Simulation summary

crystal; space group; case; method; remark; volume [Å³/atom]; expt.
zinc-blende FeN; F-43m; at 12 GPa; PBEsol; doubtful; 8.8; FeN (F-43m) at ambient pressure: volume = 9.99 Å³/atom (diffraction)
SnSiO4; Pmmm; -; rigid-ion Morse (force field); -; 10.2; -
trigonal Ge₂Sc₂Te₅; P-3m1; +1% uniaxial deformation along [1-100]; LDA; -; 27.3; -
gold; -; -; r2SCAN; -; 17.6; volume = 16.88 Å³/atom (293 K, diffraction)
orthorhombic HZO; Cmmm; -; PBEsol; -; 12.6; -
TaSbO5; Pm; +1.6% biaxial strain in the (100) plane; SevenNet-0 (machine-learned potential); -; 14.4; -
hexagonal lutetium monotelluride; P6₃/mmc; -; PW91; -; 27.6; LuTe (Fm-3m): volume = 26.48 Å³/atom (diffraction)
trigonal MgZn₂O₃; P3m1; 33% unlike-species pairs, P3m1 ordering; MACE-MPA-0+D3(BJ) (machine-learned potential); -; 12.0; -
alpha-germanium nitride; -; -2.25% uniaxial deformation along [1-100]; PET-OMAD-S (machine-learned potential); -; 12.3; -
calcite lutetium borate; R-3c; -2% equibiaxial strain in (0001); CHGNet 0.3.0 (machine-learned potential); -; 11.2; unstrained LuBO3 (R-3c): volume = 11.31 Å³/atom (diffraction)
WMoO6; P4/mmm; at 5 GPa; PBEsol; -; 13.4; -
NbZrCN; R3m; -; PBEsol; -; 11.5; -
orthorhombic Cd₃Se₂Te; Cmc2₁; -1.2% uniaxial deformation along [100]; bond-order (force field); -; 29.4; -
monoclinic Nb₃WC₂; Cm; +0.5% uniaxial deformation along [001]; PBEsol; -; 13.4; -
tetragonal Ca₂MgPbGe₂; I-4; -; PBEsol; -; 27.7; -
γ′-TaCo₃; -; +0.75% equibiaxial strain in (110); PBEsol; -; 11.8; unstrained TaCo3 (Pm-3m): volume = 12.36 Å³/atom (diffraction)
YScInN3; P3m1; +1.5% biaxial strain in the (0001) plane; PET-OMAD-S (machine-learned potential); -; 12.9; -
bismuth-IV; Cmce; -1% equibiaxial strain in (001); PBE; -; 32.2; unstrained Bi (R-3m): volume = 35.38 Å³/atom (diffraction)
calcite-type gallium borate; -; +2.4% equibiaxial strain in (0001); r2SCAN; -; 8.9; unstrained GaBO3 (R-3c): volume = 8.53 Å³/atom (100 K, diffraction)
cubic niobium nitride; -; -; PBE; -; 11.0; volume = 10.50 Å³/atom (diffraction)
L10 NiFe; P4/mmm; +1% uniaxial deformation along [100]; PBE; -; 11.4; unstrained NiFe (P4/mmm): volume = 11.49 Å³/atom (diffraction)
monoclinic Ta₅TiC₆; C2/m; -2.4% equibiaxial strain in (001); PBEsol; -; 10.5; -
trigonal PbSi₇C₈; P3m1; -; r2SCAN; -; 11.2; -
Fe2NiB; I-4; +1% biaxial strain in the (001) plane; SevenNet-l3i5 (machine-learned potential); -; 9.6; -